Simulation summary

aluminum ruthenium oxide (AlRuO$_3$) in Pm$\bar{3}$m, cubic by PBEsol → volume 11 Å³/atom
La2ScAlO6 in C2/m by WC → volume 12 Å³/atom
magnesium mercury beryllium telluride (MgHg$_2$Be$_2$Te$_5$) in R3m, rhombohedral by PET-MAD-S 1.6 (machine-learned potential) → volume 30 Å³/atom
Ba4Sr3MgSn4 in Pm by HSE06 → volume 39 Å³/atom
C18H8N4O2 in P21/c, at 2 GPa by MACE-MPA-0+D3(BJ) (machine-learned potential) → volume 9 Å³/atom [experiment: C18H8N4O2 (P21/c) at ambient pressure: volume 10.16 Å³/atom (296 K, diffraction)]
Co$_4$Fe$_5$Ni intermetallic in P2/m, monoclinic by PBEsol → volume 11 Å³/atom
Sc2IrCoGa4 in Amm2 by PBEsol → volume 16 Å³/atom
Fe$_2$Pd$_3$Pt$_2$Ni intermetallic in Amm2, orthorhombic, -4.5% strain applied along the [010] axis by SOGGA → volume 13 Å³/atom
In$_5$GaP$_4$Sb$_2$ in Pmm2, orthorhombic by PBEsol → volume 27 Å³/atom
Cd$_2$Hg$_4$Se$_3$S$_3$ in P1, triclinic, biaxially strained by +2% in the (010) plane by PBEsol → volume 27 Å³/atom
lutetium aluminum oxide (Lu$_3$AlO$_6$) in Cmc2$_1$, orthorhombic, biaxially strained by +1.2% in the (100) plane by PBEsol → volume 12 Å³/atom
AgNCO in P2$_1$/m, monoclinic by r²SCAN+D3(BJ) → volume 14 Å³/atom [experiment: volume 14.89 Å³/atom (diffraction)]
RuAg$_4$Cu$_5$ intermetallic in P3m1, trigonal by PET-OMat-S (machine-learned potential) → volume 15 Å³/atom
Sr5Ba in P4/mmm by PBEsol → volume 52 Å³/atom
Ba3Sr2CaO6 in C2 by PBEsol → volume 18 Å³/atom
H$_2$TeAsF$_5$ in P2$_1$, monoclinic by rev-vdW-DF2 (remark: doubtful: the cells may differ in a second way, such as a distortion that only some of them made, so their differences needn't come from the stated change) → volume 16 Å³/atom
strontium lead selenide (Sr$_5$PbSe$_6$) in P$\bar{3}$1m, trigonal by r²SCAN0 → volume 31 Å³/atom
lead cadmium sulfide (Pb$_3$CdS$_4$) in P4/mmm, tetragonal, chemically ordered, P4mm by PBEsol → volume 24 Å³/atom
ordered Si$_{0.25}$Ge$_{0.75}$ in P3m1, trigonal by LDA → volume 21 Å³/atom
chalcopyrite AgInSe$_2$ in I$\bar{4}$2d, tetragonal, biaxially strained by -0.5% in the (110) plane by r²SCAN → volume 28 Å³/atom [experiment: unstrained AgInSe2 (I-42d): volume 27.00 Å³/atom (diffraction)]
In2TeSe in Fmmm by r²SCAN → volume 31 Å³/atom
Co$_3$Ga$_2$ intermetallic in P4/mmm, tetragonal by optPBE-vdW → volume 12 Å³/atom
zirconium iridium arsenide (ZrIrAs) in P4/nmm, tetragonal by HISS → volume 20 Å³/atom
CaSnC$_2$O$_6$ in R$\bar{3}$, rhombohedral by PBEsol → volume 13 Å³/atom
FeCl$_2$F$_6$ in R$\bar{3}$, rhombohedral, under 6 GPa by rev-vdW-DF2 → volume 12 Å³/atom
barium nickelate in Pm-3m by PBEsol → volume 12 Å³/atom [experiment: BaNiO3 (P63mc): volume 13.20 Å³/atom (diffraction)]
C2H7N3O2 in P-1, at 1 GPa by r²SCAN+D3(BJ) → volume 7 Å³/atom [experiment: C2H7N3O2 (P-1) at ambient pressure: volume 7.98 Å³/atom (293 K, diffraction)]
Sc5HfN6 in C2/m, -0.5% uniaxial strain along [100] by PET-OMAD-S (machine-learned potential) → volume 11 Å³/atom
C7H6Cl4N2O2 in Cc, at 8 GPa by HSE06+D3 → volume 10 Å³/atom [experiment: C7H6Cl4N2O2 (Cc) at ambient pressure: volume 13.28 Å³/atom (295 K, diffraction)]
β-TaNO in P21/c by r²SCAN+rVV10 → volume 11 Å³/atom [experiment: volume 10.66 Å³/atom (diffraction)]
magnesium lanthanum nickel arsenide (MgLaNi$_2$As$_2$) in P$\bar{3}$m1, trigonal by HSE06 → volume 17 Å³/atom
hafnium rhodium phosphide (HfRhP) in Pnma, orthorhombic, biaxially strained by +3% in the (001) plane by SevenNet-0 (machine-learned potential) → volume 16 Å³/atom